r²SCAN+rVV10 predicts that AlRbSi (P4/nmm, No. 129) has a formation energy of -0.13 eV/atom.
r2SCAN predicts that Nb3In (P4/mmm) has a calculated band gap of 0.00 eV. In experiments on Nb3In (Pm-3n), the band gap is 0 eV (a metal, no gap).
r2SCAN gives Ni₂O₂Sr (I4₁/amd, No. 141) a density of 5.49 g/cm³, an energy above competing phases of 247 meV/atom, a cohesive energy of 4.78 eV/atom and a states at Fermi level of 0.25 per eV per atom.
r²SCAN+D4 predicts that F₃Si (C2/m, No. 12) has a volume of 14.7 Å³/atom.
PBE gives F₆PdZn (R3̄, No. 148) (compare: mixture) a volume in PBE of 13.09 Å³ per atom and a formation energy in PBE of -1.668 eV per atom. In the lab, it shows a volume of 12.10 Å³/atom (diffraction).
r²SCAN+rVV10 predicts that UOSe (uranium oxyselenide) (P4/nmm, No. 129) has a formation energy of -2.71 eV/atom.
r2SCAN gives HfNV₂ (P4/nmm, No. 129) a volume of 13.0 Å³/atom.
r2SCAN gives Ag₂LiO₄V (I4̄, No. 82) a density of 5.34 g/cm³, an energy above competing phases of 10 meV/atom and a cohesive energy of 4.60 eV/atom.
r²SCAN+rVV10 gives AuF₄Tl (I4/mcm, No. 140) a density of 7.48 g/cm³, an energy above competing phases of 83 meV/atom and a cohesive energy of 3.17 eV/atom.
r²SCAN+U predicts that K2CuMnF6 (Cmmm) has a net magnetic moment of 0.00 μB/atom.
PBE gives baddeleyite-type niobium oxynitride (P2₁/c, No. 14) a formation energy of -1.73 eV/atom.
r²SCAN+U+rVV10 fit to orders, Monte Carlo predicts that CoKO₂ (I4̄2d, No. 122) has a Néel temperature by the fit to orders of 693 K.